{"formula": "yttrium aluminum garnet (Y3Al5O12)", "xc": "HSEsol", "cell volume per atom [A^3/atom]": 10.6, "observed": "volume 10.82 Å³/atom (296 K, diffraction)"}
{"formula": "K2Mn(SO4)2·2H2O", "sg": "P-1, triclinic", "xc": "rVV10", "formation energy per atom [eV per atom]": -1.54, "observed": "K2Mn(SO4)2(H2O)2 (phase not stated): formation enthalpy -743.7 kcal/mol, or -1.697 eV/atom (298 K)"}
{"formula": "LuNi2B2C", "sg": "I4/mmm", "xc": "revPBE+D3", "bulk modulus B0 [GPa]": 203}
{"formula": "Fe2TiO4 (iron titanium oxide)", "sg": "Imma, orthorhombic", "xc": "LDA", "bulk modulus B0 [GPa]": 173, "observed": "Fe2TiO4 (spinel, Fd-3m): bulk modulus 121 GPa"}
{"formula": "W5B21 (tungsten boride)", "sg": "P63/m, hexagonal", "xc": "MS2", "polycrystalline shear modulus G [GPa]": 261, "isotropic Young's modulus [GPa]": 607, "ν (polycrystalline)": 0.161}
{"formula": "A15 Cr3Si", "xc": "PBEsol", "unit-cell parameter a [Å]": 4.467, "observed": "a = 4.55 Å (Cr3Si type (A15))"}
{"formula": "K2CuGa3Se6 (potassium copper gallium selenide)", "sg": "C2/c, monoclinic", "xc": "r2SCAN+rVV10", "unit-cell parameter a [Å]": 10.986, "unit cell dimension b [Å]": 11.010, "cell length c [Å]": 20.649, "β [°]": 97.70}
{"formula": "wurtz-kesterite Li2ZnSnSe4", "xc": "SCAN", "cell volume per atom [A^3/atom]": 24.7, "observed": "volume 24.45 Å³/atom (296 K, diffraction)"}
{"formula": "YBCO (Ba2YCu3O7)", "xc": "r2SCAN", "elastic stiffness c33 [GPa]": 163, "elastic stiffness c44 [GPa]": 58.0, "elastic stiffness c66 [GPa]": 97.1}
{"formula": "alpha-InCl", "sg": "P213, cubic", "xc": "PBEsol", "formation energy per atom [eV per atom]": -0.81, "observed": "formation enthalpy -186 kJ/mol (298 K)"}
{"formula": "ordoñezite (ZnSb2O6)", "xc": "r2SCAN", "formation energy per atom [eV per atom]": -1.60}
{"formula": "α-BiTaO4", "case": "r2SCAN-optimized structure", "xc": "G0W0@r2SCAN", "calculated smallest direct gap [eV]": 4.67, "observed": "BiTaO4 (P-1): band gap 3.06 eV (powder, UV-vis diffuse reflectance)"}
{"formula": "Fe3Al2Si3O12", "sg": "Ia-3d, cubic", "xc": "B3LYP", "formation energy per atom [eV per atom]": -2.67, "observed": "formation enthalpy -5249.8 kJ/mol, or -2.7205 eV/atom (almandine, 298 K, calorimetry)"}
{"formula": "SmScO3 (samarium scandium oxide)", "sg": "Pnma, orthorhombic", "xc": "PBEsol", "unit-cell parameter a [Å]": 5.744, "cell length c [Å]": 5.484, "observed": "a = 5.759, b = 7.963, c = 5.528 Å (orthorhombic perovskite, Pnma setting, powder X-ray diffraction, on the paper's own axes)"}
{"formula": "CrF2 (chromium fluoride)", "sg": "P21/c, monoclinic", "xc": "revTPSS", "total magnetic moment per atom [μ_B/atom]": 1.33}
{"formula": "tetragonal CsAuI3 perovskite", "sg": "I4/mmm", "xc": "B3LYP", "cell volume per atom [A^3/atom]": 50.2, "observed": "volume 41.49 Å³/atom (297 K, diffraction)"}
{"formula": "L12 FePt3", "xc": "revPBE", "formation energy per atom [eV per atom]": -0.23, "observed": "formation enthalpy -0.214 eV per atom (give or take 0.024)"}
{"formula": "cubic Sc2O3", "xc": "r2SCAN", "crystal cohesive energy [eV per atom]": 7.17, "observed": "cohesive energy 7.07 eV per atom (heats of formation)"}
{"formula": "AlB2-type HfB2", "sg": "P6/mmm", "xc": "revTPSS", "unit-cell parameter a [Å]": 3.130, "cell length c [Å]": 3.452, "observed": "a = 3.141, c = 3.47 Å (ZrB2 type, hexagonal, X-ray diffraction)"}
{"formula": "Li2O", "sg": "Fm-3m", "xc": "r2SCAN0", "cell volume per atom [A^3/atom]": 7.8, "observed": "volume 8.26 Å³/atom (diffraction)"}
{"formula": "Cs2AgBiCl6 double perovskite", "sg": "Fm-3m", "xc": "HSE06+D3", "elastic stiffness c33 [GPa]": 49.3, "elastic stiffness c44 [GPa]": 8.5, "elastic stiffness c66 [GPa]": 8.5, "observed": "C44 8.6 GPa (give or take 1, at 293 K, by Brillouin light scattering, on a single crystal)"}
{"formula": "L12 Ni3Al", "xc": "MS2", "formation energy per atom [eV per atom]": -0.43, "observed": "formation enthalpy -153 kJ/mol (298 K, Knudsen effusion mass spectrometry)"}
{"formula": "BiMg2VO6 (bismuth magnesium vanadium oxide)", "sg": "Pnma, orthorhombic", "xc": "r2SCAN", "unit-cell parameter a [Å]": 12.247, "unit cell dimension b [Å]": 5.451, "cell length c [Å]": 7.909}
{"formula": "Tl3TaS4 (thallium tantalum sulfide)", "sg": "I-43m, cubic", "xc": "revPBE+D3", "remark": "D3 may have made this false", "formation energy per atom [eV per atom]": -0.68}